r²SCANh predicts that BGO (Bi4Ge3O12) has an atomic volume of 15.4 Å³/atom. Measurements on Bi4Ge3O12 (I-43d) find a volume of 15.34 Å³/atom (diffraction).
DFT-r2SCAN predicts that tetragonal Br1 Cl2 Li7 O2 (I4/mmm, no. 139) has an atomic volume of 12.9 Å³/atom.
DFT-r2SCAN predicts that hexagonal Nb5 Si3 (P63/mcm, no. 193) has an atomic volume of 16.2 Å³/atom. As measured, Nb5 Si3 (I4/mcm) has a volume of 15.91 Å³/atom (diffraction).
DFT-r2SCAN gives orthorhombic N6 Sc2 Ti2 Zr1 (Cmcm, no. 63) an atomic volume of 10.8 Å³/atom.
DFT-r2SCAN gives Hf3TaN2 (P63/mmc) an atomic volume of 14.7 Å³/atom.
r²SCAN+rVV10 gives trigonal Bi1 Ga1 O6 Te1 (P-31c, no. 163) an atomic volume of 12.7 Å³/atom.
r²SCAN+rVV10 predicts that monoclinic Mg3 Ni1 Y1 (P21/m, no. 11) has an atomic volume of 21.0 Å³/atom.
r²SCAN+rVV10 predicts that orthorhombic Ba1 Cd1 Ge1 Te4 (Ama2, no. 40) has an atomic volume of 36.5 Å³/atom.
DFT-HSE06 predicts that orthorhombic F4 Na2 Zn1 (Pbam, no. 55) has an atomic volume of 12.3 Å³/atom.
r²SCAN+rVV10 gives tetragonal Sc8 Te1 (I4/mmm, no. 139) an atomic volume of 23.8 Å³/atom.
r²SCAN+rVV10 predicts that triclinic Au8 Br8 Cr1 Cs8 I15 (P1, no. 1) has an atomic volume of 38.2 Å³/atom.
DFT-r2SCAN gives L21 Co2TiGa an atomic volume of 12.3 Å³/atom. Measurements on Co2TiGa (Fm-3m) find a volume of 12.50 Å³/atom (diffraction).
HSEsol predicts that GaVF6 (R-3) has an atomic volume of 12.2 Å³/atom.
DFT-r2SCAN gives rhombohedral O12 V1 Y6 (R-3, no. 148) an atomic volume of 13.1 Å³/atom.
r²SCAN+U gives monoclinic Fe1 Ge2 Mg1 O6 (C2/c, no. 15) an atomic volume of 11.2 Å³/atom.
r²SCAN+U predicts that monoclinic Mg2 O9 V4 (C2/c, no. 15) has an atomic volume of 10.1 Å³/atom.